Computed values

ordered Ca0.5Sr0.5ZrO3 (#123) by r2SCAN → mean electron effective mass 0.52 m_e
Ag4Ni3 (#139) by MACE-MPA-0 (machine-learned potential) → volume 15.0 Å³/atom
Al2N5Sc2Y (#160) by PET-MAD-S 1.6+D3(BJ) (machine-learned potential) → elastic constant C44 156.1 GPa
ClMgPV (#123), ε_biax = -1.5% in the (001) plane by LDA (VWN) → largest spin moment on one atom 2.392 μB
RuTi (#187) by WC → density of states within about 0.2 eV of the Fermi level 0.974 states/eV per atom, mean Fermi velocity 3.810 10⁵ m/s
ordered SnGeTe2.25S0.75 (#1) by rVV10 → volume 32.4 Å³/atom
ordered Sn0.5Si0.5O2 (#65), pressurized to 4 GPa by MACE-MPA-0+D3(BJ) (machine-learned potential) (remark: without LO-TO splitting) → highest zone-center phonon frequency 858 cm-1
Hg4SeTe3 (P3m1) by PET-OMAD-S (machine-learned potential) (remark: without LO-TO splitting) → highest zone-center phonon frequency 161 cm-1
PbTiO3 (Amm2), on the lattice of PbZrO3 by PBE → mean distance to the nearest neighbour 1.975 Å, mean distance from the Ti site to its 6 nearest neighbours 2.133 Å
calcium fluoride (CaF2) (#62) by PBE → density 3.342 g/cm³, mean distance to the nearest neighbour 2.334 Å, lattice constant a 6.007 Å, lattice constant b 3.648 Å, lattice constant c 7.081 Å, mean distance from the Ca site to its 7 nearest neighbours 2.369 Å; vs lab value: a = 6.018, b = 3.614, c = 7.023 Å (single crystal, single-crystal X-ray diffraction, on the paper's own axes); CaF2 (fluorite, Fm-3m): density 3.181 g/cm³ (298 K)
ordered CdAl1.5Ga0.5S4 (#5) by r2SCAN → mean electron effective mass 0.27 m_e
Br2HLiMg (#10) by PBEsol → volume 19.8 Å³/atom
AlGa2P3 (#119), ε_biax = -1% in the (110) plane by PET-MAD-S 1.6 (machine-learned potential) → volume 20.1 Å³/atom
dititanium carbide (Ti2C) (#227), ε_biax = -1.6% in the (110) plane by GFN1-xTB (tight binding) → volume 12.5 Å³/atom
silica (SiO2) (#182), ε_biax = +0.75% in the (11-20) plane by PBE → energy relative to the unstrained cell 0.985 meV/atom, mean in-plane stress, positive in tension 1.337 GPa
orthorhombic PtSi (Pnma) by PBEsol → formation energy -0.74 eV/atom; vs lab value: formation enthalpy -120 kJ/mol (298.15 K)
NaLaHf2O6 (P4/mmm), at 3 GPa by PBE0@PBE → calculated smallest direct gap 6.285 eV
HfO8Si2Sn (#119), ε_biax = -1.5% in the (001) plane by r2SCAN → calculated band gap 3.79 eV
Janus SnSSe (P3m1), +3.6% uniaxial strain along [11-20] by PBE+D3(BJ) (remark: without LO-TO splitting) → highest zone-center phonon frequency 297 cm-1
Sr2MgSn2O7 (P-421m) by r2SCAN → mean electron effective mass 0.42 m_e
FH4P (#186) by PBEsol → mean electron effective mass 0.62 m_e
S5TaV (#107) by PET-MAD-S 1.6 (machine-learned potential) → volume 31.6 Å³/atom
W3SnSe6Te2 (P-6m2) by optB88-vdW → density of states within about 0.4 eV of the Fermi level 0.241 states/eV per atom
C3GeSi4 (#215), ε_biax = -1% in the (110) plane by PBE → density 3.597 g/cm³, mean distance to the nearest neighbour 1.994 Å, shortest distance from Ge to its first shell of neighbours 2.213 Å, longest distance from Ge to its first shell of neighbours 2.218 Å, strain normal to the (110) plane 0.504 %
ordered MoS1.25Se0.75 (#6), ε_biax = -1.6% in the (001) plane by PBE+D3(BJ) → calculated smallest direct gap 1.105 eV
N3Sc2Y (#164), under biaxial strain of +1% in the (0001) plane, other dimensions fixed by PBEsol → density of states within about 0.4 eV of the Fermi level 0.041 states/eV per atom, energy relative to the unstrained cell 3.423 meV/atom, mean in-plane stress, positive in tension 4.644 GPa
Zr3CN2 (P-3m1) by r2SCAN → volume 12.4 Å³/atom
MgHgSe2 (P3m1), -1.5% uniaxial strain along [1-100] by HSE06@PBE → calculated smallest direct gap 1.083 eV
Al2CoRu (#225) by SevenNet-l3i5 (machine-learned potential) → volume 12.7 Å³/atom
TiNb3Co8 (P-4m2) by PBE → volume 12.5 Å³/atom
magnesium sulfide (MgS) (#186), ε_biax = -1.5% in the (11-20) plane by PBEsol → mean electron effective mass 0.25 m_e
ordered Sn0.375Si0.625 (#160) by MACE-MPA-0 (machine-learned potential) → bulk modulus 71 GPa